- K2HgCl4 (space group C2/m): r2SCAN Debye temperature (elastic) 170.9 K
- Pd5Al (space group Pmmn): revTPSS (remark: doubtful: it includes the strain energy of another functional's geometry) formation energy -0.4 eV per atom
- Sc6AlGaO2 (space group Fmmm), -1.5% uniaxial strain along [010]: HSE06 computed band gap 0.0 eV
- Ba2GaVO6 (space group Fm-3m): LDA+U computed direct band gap 1.761 eV
- germanium(IV) fluoride (space group C2/c), +3% biaxial strain in the (010) plane: r²SCAN+D3(BJ) atomic volume 15 A^3/atom [measured: unstrained GeF4 (I-43m): volume = 16.50 Å³/atom (diffraction)]
- Mg4Zn3O7 (space group R-3m), -3% biaxial strain in the (0001) plane: rigid-ion Morse (force field) atomic volume 9 A^3/atom
- Cd2Mn2SSe3 (space group P1): HSE06 electron effective mass 0.19 mₑ
- Mg5Ni6Al (space group Immm): MACE-MPA-0 (machine-learned potential) bulk modulus 93 GPa